Simulation summary

* ilmenite-type O₃SiZn: HSE ΔE_f -2.26 eV atom⁻¹ [lab value: O3SiZn (phase not stated): formation enthalpy -294.6 kcal/mol (298 K)]
* AuBiBrK [C2/m]: optB86b-vdW density 6.78 g/cm^3, Fermi-level density of states 0.164 per eV per atom
* N₃PtTi₄ [P6₃/mmc]: r²SCAN cell volume per atom 11.1 Å³/atom
* (101̄2) Mo₅Ru surface [P3̄m1]: r2SCAN+rVV10 electron work function 4.76 eV
* Ba₄Ge₁₅In₈ [R3]: r2SCAN+rVV10 ΔE_f -0.35 eV atom⁻¹
* Y2Ag7O2Br7Cl2 [I4/mmm]: r²SCAN magnetic moment 0.00 μB per atom
* rhombohedral CuFeO₂, temperature: 300: Boltzmann equation in r2SCAN+U r2SCAN+U average phonon linewidth-to-frequency ratio at 300 K 2.0 %, relative contribution of phonon coherences to the lattice thermal conductivity at 300 K (BTE, r2SCAN+U) 0.70 %
* CaO₃Ti [R3c]: r²SCAN low-frequency dielectric constant 53.3 [lab value: CaO3Ti (Pnma): static permittivity 162 (at microwave frequency)]
* MgO₆PbSi₂ [C2/c]: r²SCAN clamped-ion permittivity ε_∞ computed with the r2SCAN functional 3.45
* La3BiS6 [R-3]: a thermal average over PBEsol's bands (fitted to HSE06's, with spin-orbit coupling) HSE06 hole conductivity mass m*_cond 1.334 mₑ
* HfO₄Sn [Cmmm]: HSE06, with r2SCAN's spin-orbit correction calculated absorber energy bandgap (E_g) in the photodiode 4.12 eV
* ZnSnN2 [P-4m2]: r²SCAN magnetic moment 0.00 μB per atom
* BeMgO₄Si [Pnma]: r²SCAN low-frequency dielectric constant 7.9
* LaO₃Sc [R3c]: r²SCAN density 5.77 g/cm^3, E_compound − E_competing phases 21 meV atom⁻¹, cohesive energy per atom 7.11 eV atom⁻¹ [lab value: LaO3Sc (perovskite, Pnma): density 5.786 g/cm³ (from unit-cell volume)]
* C₁₈HgSi₁₈ [P3m1]: r²SCAN density 3.87 g/cm^3, E_compound − E_competing phases 38 meV atom⁻¹, cohesive energy per atom 6.24 eV atom⁻¹
* Ti6PtPb [Pm-3]: r²SCAN bulk modulus B_0 132 GPa
* Ca₂Nd₂Se₃Te [I4/mmm]: r²SCAN bulk modulus B_0 61 GPa
* Ag₄As₄CsInSe₁₂Sn [I4̄]: r2SCAN+rVV10 calculated band gap 0.97 eV
* NaAgSbAs [Pna21]: HSE calculated direct band gap 1.09 eV, density 5.38 g/cm^3, E_compound − E_competing phases 33 meV atom⁻¹
* GaIrPtS₂Si [P2₁], gap: HSE06, wavelength: 230, thickness: 500: r2SCAN with independent particles and HSE06's gap, where absorption reaches 1 per μm (remark: by direct transitions alone, 0.08 eV above the indirect gap) threshold energy hν for an absorption coefficient of 1 per micron 1.71 eV
* α-N₄Si₃: r²SCAN density 3.19 g/cm^3, E_compound − E_competing phases -497 meV atom⁻¹, cohesive energy per atom 6.02 eV atom⁻¹ [lab value: density 3.2 g/cm³ (α, 300 K), cohesive energy 3993.2 kJ/mol (α)]
* HfReTaW₃ [R3m]: r²SCAN elastic shear modulus 96 GPa, E 257 GPa
* H₆ScTi [R3̄m]: r²SCAN ΔE_f -0.30 eV atom⁻¹
* Mg₁₃Se₁₄Zn [P3m1]: r2SCAN+rVV10 magnetic moment 0.00 μB per atom
* AlO₄V [P1̄]: r²SCAN density 3.33 g/cm^3, E_compound − E_competing phases -34 meV atom⁻¹, cohesive energy per atom 6.13 eV atom⁻¹
* Br₅O₂Os₂ [Cmmm]: r2SCAN+rVV10 ΔE_f -0.45 eV atom⁻¹
* Al2Ti3Si2O13 [P31m]: r²SCAN low-frequency dielectric constant 16.3
* BCuS₂ [R3c]: a fit to the RPA's screening (on r2SCAN's bands) screening wavenumber 1.28 Å⁻¹
* Ca3PbTe4 [Pmmm]: r2SCAN+rVV10 bulk modulus B_0 42 GPa
* O₁₃Sc₂Ti₅ [C2/c]: r²SCAN elastic shear modulus 84 GPa, E 220 GPa
* CdSnO3 [Pnma]: DD-RSH-CAM with spin-orbit coupling calculated band gap 3.54 eV [lab value: band gap 3.0 eV (powder)]
* C49 Si₂Ti: phonons alone in r2SCAN, at 300 K conduction-electron mean free path at 300 K calculated with r2SCAN plus any correction for spin-orbit interaction 14.2 nm, resistivity due to phonon scattering at 300 K, calculated with the r2SCAN functional and any correction for spin-orbit interaction 17.04 micro-ohm cm